formula & symmetry & case & expt. & method & remark & result \\
\hline
Al$_6$Si$_5$ & R$\bar{3}$c & at 10 GPa & - & SCAN & - & hole mass (harmonic mean over directions) 0.370 m_e \\
In$_4$CuO$_7$ & C2/m & on the lattice of Y4CuO7 & - & HSE06 hybrid DFT & - & density of states within about 0.4 eV of the Fermi level 0.056 states/eV per atom \\
cubic copper nitride & - & - & - & PET-OMat-S (machine-learned potential) & - & longitudinal speed of sound in a polycrystal 5.326 km/s; transverse speed of sound in a polycrystal 2.507 km/s; elastic Debye temperature 349.8 K \\
UPTe & P4/nmm & - & - & SevenNet-l3i5 (machine-learned potential) & doubtful: it relaxed to a cell whose proportions differ from the given one's by over 8%; without LO-TO splitting & highest zone-center phonon frequency 309 cm⁻¹ \\
ZnCd3SeTe3 & R3m & - & - & PET-OMAD-S (machine-learned potential) & - & elastic constant C44 13.37 GPa; Poisson's ratio (Hill average) 0.346; longitudinal speed of sound in a polycrystal 3.302 km/s; transverse speed of sound in a polycrystal 1.602 km/s; elastic Debye temperature 170.3 K \\
Cu$_2$Co$_2$TeO$_6$ & C2/m & - & - & DFT (PBEsol) & - & density of states within about 0.4 eV of the Fermi level 0.616 states/eV per atom; spin polarisation near the Fermi level -35.34 %; largest spin moment on one atom 2.398 μB \\
Ag$_2$ZnCl$_4$ & Fmm2 & - & - & HSE06 hybrid DFT & doubtful: it includes the strain energy of another functional's geometry & energy relative to the I-4 order -8.465 meV/atom \\
sodium lanthanum titanate & P4/mmm & +1.6% uniaxial strain along [110], other dimensions held & - & PBEsol+U & - & theoretical smallest direct gap 2.689 eV \\
4H-gallium selenide & - & - & GaSe (P63mc): band gap 3.5 eV (film, 1 layer, 77 K, scanning tunnelling spectroscopy) & rev-vdW-DF2 & - & theoretical smallest direct gap 0.682 eV \\
C$_{34}$H$_{22}$S$_4$ & C2/m & at 1 GPa & - & DFT-LDA & - & theoretical smallest direct gap 0.780 eV \\
MnCoC$_2$ & Amm2 & at 6 GPa & - & r2SCAN meta-GGA & - & density 6.511 g/cm³; mean distance to the nearest neighbour 1.875 Å; mean distance from the C site to its 2 nearest neighbours 1.875 Å \\
A15 vanadium-gallium & - & - & band gap 0 eV (a metal, no gap) & DFT (PBEsol) & - & theoretical band gap 0.00 eV \\
Ga$_5$Al$_2$P$_3$Sb$_4$ & R3m & +3% biaxial strain in the (0001) plane, other dimensions held & - & r2SCAN meta-GGA & - & theoretical band gap 0.00 eV \\
CuSnCl3 & Pm & - & - & GW (G0W0 from r²SCAN) & - & theoretical band gap 2.92 eV \\
tetragonal dimolybdenum boride & - & - & - & DFT-LDA & - & density of states within about 0.2 eV of the Fermi level 0.712 states/eV per atom \\
MgAsP & C222 & +1.5% shear strain between [001] and [010] & - & r2SCAN meta-GGA & - & median energy of the optical transitions 4.381 eV; energy relative to the unstrained cell 0.486 meV/atom; shear stress 0.454 GPa \\
zirconium disilicide & P6$_4$22 & - & ZrSi2 (Cmcm): band gap 0 eV (metallic, no gap) & SCAN & - & theoretical band gap 0.00 eV \\
Ti$_2$NiAs & P2$_1$/m & - & - & MACE-MPA-0 (machine-learned potential) & - & bulk modulus 136 GPa \\
CoPd$_2$Ni$_3$GeSi$_5$ & Pmm2 & - & - & DFT (PBEsol) & - & volume 12.4 Å³ per atom \\
dipotassium disulfide & P6$_3$/mmc & started as wurtzite & - & PET-OMAD-S (machine-learned potential) & - & energy relative to the P-62m structure 766.6 meV/atom \\
CaMnSb$_2$ & P4/nmm & +3% biaxial strain in the (001) plane, other dimensions held & - & Hartree-Fock & - & net magnetic moment 0.00 μB per atom \\
Co$_6$Ag$_2$FeNi & Amm2 & - & - & DFT (PBEsol) & - & density of states within about 0.2 eV of the Fermi level 0.897 states/eV per atom; spin polarisation near the Fermi level -64.21 %; largest spin moment on one atom 2.728 μB \\
NdPt2Si2 & I4/mmm & - & - & DFT (PBEsol) & - & density 11.46 g/cm³; mean distance to the nearest neighbour 2.558 Å; lattice constant a 4.100 Å; lattice constant c 10.19 Å; mean distance from the Nd site to its 16 nearest neighbours 3.200 Å \\
Ir$_2$PtNi & Pmm2 & - & - & r2SCAN meta-GGA & - & formation energy 0.01 eV per atom \\
AuPd5 & C2/m & at 16 GPa & - & DFT (PBEsol) & - & lattice constant a 8.976 Å; lattice constant b 2.703 Å; lattice constant c 7.640 Å; density 14.44 g/cm³; mean distance to the nearest neighbour 2.680 Å; mean distance from the Pd site to its 12 nearest neighbours 2.701 Å \\
Sc$_4$RuCo & P4/mmm & - & - & SevenNet-0 (machine-learned potential) & - & lowest optical phonon at the zone centre (negative if imaginary) 34.60 cm⁻¹ \\
Mo$_2$Ag$_3$Co$_3$ & Amm2 & +3% uniaxial strain along [010], other dimensions held & - & DFT (PBEsol) & - & theoretical band gap 0.00 eV \\
Au$_7$Al & P$\bar{1}$ & - & - & PET-MAD-S 1.6 (machine-learned potential) & doubtful & bulk modulus 111 GPa \\
CaNiSn & P4/nmm & +2% uniaxial strain along [001] & - & r2SCAN meta-GGA & - & density of states within about 0.2 eV of the Fermi level 0.705 states/eV per atom; energy relative to the unstrained cell 1.923 meV/atom; uniaxial stress, positive in tension 1.456 GPa \\
MgNb2S4 & Pnnm & - & - & HSE06 hybrid DFT & - & volume 17.8 Å³ per atom \\
CH$_3$GeNO & Pnma & - & - & r²SCAN+D3(BJ) & - & volume 12.5 Å³ per atom \\
YHBrI & P$\bar{3}$m1 & - & - & evGW0@r²SCAN & - & theoretical band gap 5.06 eV \\